{"compound": "Ga3NAs2", "space_group": "P3m1", "system": "+0.5% uniaxial strain along [0001]", "method": "DFT (PBE)", "lattice constant a [Å]": 3.803, "lattice constant c [Å]": 9.428, "density [g/cm³]": 5.244, "mean distance to the nearest neighbour [Å]": 2.234, "shortest distance from N to its first shell of neighbours [Å]": 1.964, "longest distance from N to its first shell of neighbours [Å]": 1.964}
{"compound": "CdNi3O4", "space_group": "Pm-3m", "system": "-0.5% uniaxial strain along [111]", "method": "DFT (PBEsol)", "lattice constant a [Å]": 4.295, "density [g/cm³]": 7.389, "mean distance to the nearest neighbour [Å]": 2.147, "shortest distance from Ni to its first shell of neighbours [Å]": 2.147, "longest distance from Ni to its first shell of neighbours [Å]": 2.147, "mean transverse strain [%]": 0.214}
{"compound": "Ga5AlAs5Sb", "space_group": "P3m1", "method": "DFT (PBEsol)", "lattice constant a [Å]": 4.045, "lattice constant c [Å]": 20.03, "density [g/cm³]": 5.099, "mean distance to the nearest neighbour [Å]": 2.471}
{"compound": "AlBN2", "space_group": "Cm", "system": "+1.5% uniaxial strain along [010]", "method": "DFT (PBEsol)", "lattice constant a [Å]": 11.25, "lattice constant b [Å]": 2.707, "lattice constant c [Å]": 4.889, "density [g/cm³]": 3.132, "mean distance to the nearest neighbour [Å]": 1.592, "shortest distance from Al to its first shell of neighbours [Å]": 1.859}
{"compound": "LaYTa2O8", "space_group": "P2", "system": "-0.8% uniaxial strain along [001]", "method": "DFT (PBEsol)", "lattice constant a [Å]": 5.208, "lattice constant b [Å]": 5.572, "lattice constant c [Å]": 5.336, "density [g/cm³]": 7.749, "mean distance to the nearest neighbour [Å]": 1.991, "shortest distance from Y to its first shell of neighbours [Å]": 2.278}
{"compound": "B1 barium monoselenide", "method": "DFT (PBEsol)", "lattice constant a [Å]": 6.550, "density [g/cm³]": 5.113, "mean distance to the nearest neighbour [Å]": 3.275, "experiment": "a = 6.6 Å, density 5.02 g/cm³ (cubic, 298 K)"}
{"compound": "CoAg2Cu", "space_group": "P2/m", "system": "+1.6% biaxial strain in the (010) plane", "method": "DFT (PBEsol)", "lattice constant a [Å]": 4.755, "lattice constant b [Å]": 2.632, "lattice constant c [Å]": 4.845, "density [g/cm³]": 9.865, "mean distance to the nearest neighbour [Å]": 2.632, "shortest distance from Co to its first shell of neighbours [Å]": 2.632}
{"compound": "GaAlNP", "space_group": "R3m", "system": "at 4 GPa", "method": "DFT (PBE)", "lattice constant a [Å]": 3.499, "lattice constant c [Å]": 17.39, "density [g/cm³]": 3.828, "mean distance to the nearest neighbour [Å]": 2.029, "shortest distance from Ga to its first shell of neighbours [Å]": 2.102, "longest distance from Ga to its first shell of neighbours [Å]": 2.326}
{"compound": "MoSSe", "system": "sheet", "method": "r2SCAN meta-GGA", "lattice constant a [Å]": 6.498, "lattice constant b [Å]": 11.25, "mean distance to the nearest neighbour [Å]": 2.445, "height between the outermost atoms [Å]": 3.380, "shortest distance from Se to its first shell of neighbours [Å]": 2.520, "longest distance from Se to its first shell of neighbours [Å]": 2.536}
{"compound": "HfSSe", "space_group": "P-3m1", "method": "PBE+D3(BJ)", "lattice constant a [Å]": 3.654, "lattice constant c [Å]": 11.85, "density [g/cm³]": 7.019, "mean distance to the nearest neighbour [Å]": 2.601, "experiment": "a = 3.694 Å (CdI2 type)"}
{"compound": "Ag2Ni3Sn2", "space_group": "Cm", "system": "-1.5% biaxial strain in the (010) plane", "method": "DFT (PBEsol)", "lattice constant a [Å]": 11.77, "lattice constant b [Å]": 4.085, "lattice constant c [Å]": 5.075, "density [g/cm³]": 9.305, "mean distance to the nearest neighbour [Å]": 2.488, "shortest distance from Ag to its first shell of neighbours [Å]": 2.584}
{"compound": "CoCuAl", "space_group": "Pmmm", "method": "DFT (PBEsol)", "lattice constant a [Å]": 2.582, "lattice constant b [Å]": 4.027, "lattice constant c [Å]": 12.24, "density [g/cm³]": 5.849, "mean distance to the nearest neighbour [Å]": 2.374}
{"compound": "Ta4Nb3C7", "space_group": "R-3m", "system": "-2% biaxial strain in the (0001) plane", "method": "DFT (PBE)", "lattice constant a [Å]": 3.105, "lattice constant c [Å]": 55.08, "density [g/cm³]": 11.77, "mean distance to the nearest neighbour [Å]": 2.215, "shortest distance from Nb to its first shell of neighbours [Å]": 2.220, "longest distance from Nb to its first shell of neighbours [Å]": 2.232}
{"compound": "Si5CGe4", "space_group": "R3m", "system": "+3% uniaxial strain along [1-100]", "method": "r2SCAN meta-GGA", "lattice constant a [Å]": 3.851, "lattice constant c [Å]": 46.38, "density [g/cm³]": 3.780, "mean distance to the nearest neighbour [Å]": 2.266, "shortest distance from C to its first shell of neighbours [Å]": 2.014, "longest distance from C to its first shell of neighbours [Å]": 2.409}
{"compound": "LiSbS2", "space_group": "C2/c", "method": "DFT (PBEsol)", "lattice constant a [Å]": 7.590, "lattice constant b [Å]": 7.595, "lattice constant c [Å]": 6.649, "density [g/cm³]": 4.066, "mean distance to the nearest neighbour [Å]": 2.625, "β of the conventional cell [°]": 124.7, "experiment": "a = 8.021, b = 7.924, c = 6.699 Å (293 K, powder X-ray diffraction, on the paper's own axes)"}
{"compound": "rocksalt columbium carbide", "space_group": "Fm-3m", "system": "-1.5% biaxial strain in the (111) plane", "method": "DFT (PBEsol)", "lattice constant a [Å]": 4.421, "density [g/cm³]": 8.066, "mean distance to the nearest neighbour [Å]": 2.211, "shortest distance from C to its first shell of neighbours [Å]": 2.211, "longest distance from C to its first shell of neighbours [Å]": 2.211, "strain normal to the (111) plane [%]": 1.170, "experiment": "unstrained NbC (B1 (rock salt), Fm-3m): density 7.78 g/cm³; unstrained NbC (γ, fcc (rock-salt), Fm-3m): a = 4.461 Å"}
{"compound": "AgHgAsS3", "space_group": "Cc", "system": "-0.5% biaxial strain in the (001) plane", "method": "DFT (PBE)", "lattice constant a [Å]": 6.750, "lattice constant b [Å]": 11.45, "lattice constant c [Å]": 7.921, "density [g/cm³]": 5.647, "mean distance to the nearest neighbour [Å]": 2.370, "shortest distance from As to its first shell of neighbours [Å]": 2.279, "experiment": "AgHgAsS3 (Cc): a = 6.643, c = 7.732 Å (X-ray diffraction, on the paper's own axes); unstrained AgHgAsS3 (laffittite, Cc): density 6.11 g/cm³"}
{"compound": "CuIn", "space_group": "R-3m", "method": "DFT (PBE)", "lattice constant a [Å]": 3.192, "lattice constant c [Å]": 12.64, "density [g/cm³]": 7.965, "mean distance to the nearest neighbour [Å]": 2.799, "shortest distance from In to its first shell of neighbours [Å]": 2.799, "longest distance from In to its first shell of neighbours [Å]": 2.799}
{"compound": "ordered GeS0.5Se0.5", "space_group": "Pmn2_1", "method": "r2SCAN+rVV10", "lattice constant a [Å]": 3.705, "lattice constant b [Å]": 10.79, "lattice constant c [Å]": 4.500, "density [g/cm³]": 4.730, "mean distance to the nearest neighbour [Å]": 2.479}
{"compound": "ordered Sn0.25Si1.75GeC", "space_group": "P3m1", "method": "DFT (PBEsol)", "lattice constant a [Å]": 3.529, "lattice constant c [Å]": 23.70, "density [g/cm³]": 4.246, "mean distance to the nearest neighbour [Å]": 2.067}
{"compound": "fluorite-type nickel disilicide", "method": "DFT (PBE)", "lattice constant a [Å]": 5.443, "density [g/cm³]": 4.730, "mean distance to the nearest neighbour [Å]": 2.357, "shortest distance from Ni to its first shell of neighbours [Å]": 2.357, "longest distance from Ni to its first shell of neighbours [Å]": 2.357, "experiment": "a = 5.406 Å (cubic Fm-3m, diffraction), density 4.83 g/cm³ (cubic, 298 K)"}
{"compound": "Nb3VC2N2", "space_group": "Cm", "system": "+2% uniaxial strain along [001]", "method": "DFT (PBEsol)", "lattice constant a [Å]": 7.461, "lattice constant b [Å]": 2.934, "lattice constant c [Å]": 7.734, "density [g/cm³]": 7.523, "mean distance to the nearest neighbour [Å]": 2.155, "shortest distance from C to its first shell of neighbours [Å]": 2.167}
{"compound": "ordered Li6W0.5Mo0.5N4", "space_group": "P-4m2", "method": "DFT (PBEsol)", "lattice constant a [Å]": 6.626, "lattice constant c [Å]": 4.880, "density [g/cm³]": 3.683, "mean distance to the nearest neighbour [Å]": 1.964}
{"compound": "ordered NiGe0.125Si0.875", "space_group": "Pm", "method": "r2SCAN meta-GGA", "lattice constant a [Å]": 5.174, "lattice constant b [Å]": 3.328, "lattice constant c [Å]": 11.22, "density [g/cm³]": 6.353, "mean distance to the nearest neighbour [Å]": 2.273, "β of the conventional cell [°]": 90.04}
{"compound": "Nb2O5", "space_group": "I4/mmm", "system": "at 1.5 GPa", "method": "DFT (PBE)", "lattice constant a [Å]": 5.257, "lattice constant c [Å]": 9.577, "density [g/cm³]": 3.336, "mean distance to the nearest neighbour [Å]": 1.910, "mean distance from the Nb site to its 5 nearest neighbours [Å]": 1.919, "experiment": "Nb2O5 (phase not stated) at ambient pressure: density 4.55 g/cm³"}
{"compound": "Ti7NiSi8", "space_group": "Pm", "method": "DFT (PBEsol)", "lattice constant a [Å]": 6.320, "lattice constant b [Å]": 3.629, "lattice constant c [Å]": 9.936, "density [g/cm³]": 4.509, "mean distance to the nearest neighbour [Å]": 2.445, "β of the conventional cell [°]": 92.20}
{"compound": "Pb3SnSTe3", "space_group": "P4/mmm", "system": "+1% biaxial strain in the (001) plane", "method": "DFT (PBEsol)", "lattice constant a [Å]": 4.486, "lattice constant c [Å]": 12.54, "density [g/cm³]": 7.598, "mean distance to the nearest neighbour [Å]": 3.062, "shortest distance from Pb to its first shell of neighbours [Å]": 2.947, "longest distance from Pb to its first shell of neighbours [Å]": 3.324}
{"compound": "HfZr4C2N3", "space_group": "Cm", "system": "-1.6% biaxial strain in the (001) plane", "method": "DFT (PBE)", "lattice constant a [Å]": 10.69, "lattice constant b [Å]": 3.224, "lattice constant c [Å]": 8.064, "density [g/cm³]": 8.336, "mean distance to the nearest neighbour [Å]": 2.276, "shortest distance from C to its first shell of neighbours [Å]": 2.257}
{"compound": "LuScTa2O8", "space_group": "P2", "method": "DFT (PBE)", "lattice constant a [Å]": 4.919, "lattice constant b [Å]": 5.776, "lattice constant c [Å]": 5.203, "density [g/cm³]": 7.979, "mean distance to the nearest neighbour [Å]": 1.976, "β of the conventional cell [°]": 92.14}
{"compound": "marcasite ferrous disulfide", "method": "DFT-LDA", "lattice constant a [Å]": 4.348, "lattice constant b [Å]": 5.309, "lattice constant c [Å]": 3.327, "density [g/cm³]": 5.188, "mean distance to the nearest neighbour [Å]": 2.181, "shortest distance from Fe to its first shell of neighbours [Å]": 2.181, "experiment": "a = 4.447, b = 5.429, c = 3.385 Å (marcasite, single crystal, 160 K, Pnnm setting, single-crystal X-ray diffraction, on the paper's own axes), density 4.85 g/cm³ (marcasite, from specific gravity)"}
{"compound": "In2PtBi2", "space_group": "C2/c", "system": "+3.6% biaxial strain in the (001) plane", "method": "DFT (PBE)", "lattice constant a [Å]": 12.49, "lattice constant b [Å]": 6.802, "lattice constant c [Å]": 6.362, "density [g/cm³]": 10.35, "mean distance to the nearest neighbour [Å]": 2.870, "shortest distance from Bi to its first shell of neighbours [Å]": 2.947}
{"compound": "ordered Ta0.5Nb0.5N", "space_group": "Imm2", "method": "DFT-LDA", "lattice constant a [Å]": 2.873, "lattice constant b [Å]": 2.874, "lattice constant c [Å]": 10.18, "density [g/cm³]": 11.93, "mean distance to the nearest neighbour [Å]": 2.196}